1. RbIO4 [I4_1/a]: r2SCAN shifted to the HSE06 gap ordinary refractive index at 589 nm 1.72, refractive index at 589 nm for light polarized along c 1.71 [experimental value: refractive index = 1.603 (powder, at 589 nm, in the basal plane, grain immersion in white light), refractive index = 1.621 (powder, at 589 nm, along c, grain immersion in white light)]
2. YScSe3 [Cmcm]: r2SCAN shifted to the HSE06 gap refractive index at 589 nm for light polarized along a 3.43, refractive index for 589 nm light polarised parallel to the b-axis 3.35, refractive index at 589 nm for light polarized along c 3.26
3. PuOsH5 [Cmcm]: r2SCAN shifted to the HSE06 gap refractive index at 589 nm for light polarized along a 2.93, refractive index for 589 nm light polarised parallel to the b-axis 2.84, refractive index at 589 nm for light polarized along c 3.07
4. K2PuNb3O12 [R-3m]: r2SCAN shifted to the HSE06 gap ordinary refractive index at 589 nm 2.35, refractive index at 589 nm for light polarized along c 2.34
5. KBBr3 [P21/c]: r2SCAN+rVV10 shifted to the HSE06 gap refractive index for 589 nm light polarised parallel to the b-axis 1.80, refractive index at 589 nm at 61° to the c axis 1.83, n(589 nm) at 28° from the a axis 1.87
6. ilmenite-type CdSnO3: r2SCAN shifted to the HSE06 gap ordinary refractive index at 589 nm 2.06, refractive index at 589 nm for light polarized along c 2.03
7. Ba4CoI2O12 [R-3m]: r2SCAN shifted to the HSE06 gap ordinary refractive index at 589 nm 2.01, refractive index at 589 nm for light polarized along c 1.97
8. KCaPrBr6 [P-31c]: r2SCAN+rVV10 shifted to the HSE06 gap ordinary refractive index at 589 nm 1.79, refractive index at 589 nm for light polarized along c 1.77
9. Ba2NiTeO6 [R-3m]: r2SCAN+U shifted to the HSE06 gap ordinary refractive index at 589 nm 1.98, refractive index at 589 nm for light polarized along c 2.01
10. GdRuO4 [P-1]: r2SCAN shifted to the HSE06 gap refractive index at 589 nm for light polarized along c 3.16, index of refraction at 589 nm approximately perpendicular to the bc-plane 3.52, index of refraction at 589 nm for light polarized almost perpendicular to the ac-plane 3.68
11. YScO3 [R-3]: r2SCAN shifted to the HSE06 gap ordinary refractive index at 589 nm 2.00, refractive index at 589 nm for light polarized along c 1.94
12. orthorhombic LaP5O14: r2SCAN shifted to the HSE06 gap refractive index at 589 nm for light polarized along a 1.59, refractive index for 589 nm light polarised parallel to the b-axis 1.59, refractive index at 589 nm for light polarized along c 1.61
13. Cs4Pb3Cl10 [I4/mmm]: r2SCAN+rVV10 shifted to the HSE06 gap ordinary refractive index at 589 nm 1.96, refractive index at 589 nm for light polarized along c 1.92
14. CdGaCl5 [C2/c]: r2SCAN+rVV10 shifted to the HSE06 gap n(589 nm) at 15° from the a axis 1.78, refractive index for 589 nm light polarised parallel to the b-axis 1.79, refractive index at 589 nm at 13° to the c axis 1.83
15. TbHP4O12 [P2_1/c]: r2SCAN shifted to the HSE06 gap refractive index for 589 nm light polarised parallel to the b-axis 1.58, n(589 nm) at 29° from the a axis 1.59, refractive index at 589 nm at 18° to the c axis 1.59
16. AgCd3Cl8 [C2/m]: r2SCAN+rVV10 shifted to the HSE06 gap index of refraction at 589 nm approximately perpendicular to the bc-plane 1.70, refractive index at 589 nm at 4° to the c axis 1.82, refractive index for 589 nm light polarised parallel to the b-axis 1.97